DFT results

Crystal & Space group & Method & Bulk modulus K [GPa] & experimental value \\
\hline
TaGe & Pnma & r2SCAN & 182 & - \\
Sc6AsSe5 & C2/m & r2SCAN & 84 & - \\
Sc5CN4 & I4/m & r2SCAN & 201 & - \\
Ni3WO6 & R-3 & r2SCAN+U & 162 & - \\
TiV3N4 & Pm-3m & r2SCAN & 281 & - \\
MgNi4As2 & P4_2/mnm & PBEsol & 154 & - \\
Mn2CoB2 & P4/mbm & r2SCAN & 222 & - \\
Pb2Bi2Te5 & P-3m1 & r2SCAN+rVV10 & 29 & - \\
AgPN2 & I-42d & r2SCAN+rVV10 & 204 & - \\
La2AlTe & C2/m & r2SCAN & 46 & - \\
Ag2SnTeSe2 & Cmc2_1 & r2SCAN+rVV10 & 47 & - \\
MgB12 & Fm-3m & r2SCAN & 209 & - \\
MgZrN2 & I4_1/amd & r2SCAN & 198 & - \\
Au2TiAl & Fm-3m & r2SCAN & 156 & - \\
gallium arsenate & C222_1 & r2SCAN & 19 & - \\
CrSnSbO6 & P42nm & r2SCAN+U & 217 & - \\
AgZn2InTe4 & I-42m & r2SCAN & 46 & - \\
PaRu2Ga & P4/mmm & r2SCAN & 199 & - \\
Er2PtAu & Pmc21 & r2SCAN & 108 & - \\
BaHgSn & P6_3/mmc & PBEsol & 36 & - \\
defect chalcopyrite mercury thiogallate & I-4 & r2SCAN & 43 & bulk modulus 48.1 GPa (defect chalcopyrite, powder, high-pressure experiment) \\